First-principles data

## LiBa3Cu2P3 in P-62m
r2SCAN+rVV10 results
ΔH$_f$: -0.95 eV atom⁻¹

## Cs3Sb2I6Cl3 in P-3m1
the Bethe-Salpeter equation (on r2SCAN's bands) results
S$_1$ exciton binding energy (BSE): 0.180 eV
splitting between the lowest singlet and the lowest bright exciton: 0.000 meV
energy difference ΔE between the first non-dark singlet state and the lowest singlet state: 0.000 meV
total oscillator strength f$_{tot}$ of the first bright exciton: 0.14 per nm³
f$_{osc}$ (first bright exciton, optimal polarization): 0.4 per nm³
exciton singlet–triplet splitting: 132.8 meV

## namansilite (NaMnSi$_2$O$_6$)
r2SCAN+rVV10 results
remark: the magnetic order is undecided
net magnetization: 0.40 μB/atom

## Zr2AgH2 in I4/mmm
r2SCAN+D3 results
ΔH$_f$: -0.36 eV atom⁻¹

## Re$_3$O$_8$ in #65
DFT (PBE) results
ΔH$_f$: -1.54 eV atom⁻¹

## BaZn$_2$Sb$_2$ in #139
r2SCAN meta-GGA results
K$_0$: 43 GPa

## ZrFeH$_3$ in #63
DFT (PBEsol) results
theoretical density: 6.48 g cm⁻³
density of states at the Fermi level: 0.26 per eV per atom

## Fe$_2$O$_3$ in #15
r2SCAN+U results
mean atomic volume: 10.5 Å^3/atom
expt.: Fe2O3 (R-3c): volume 10.06 Å³/atom (diffraction)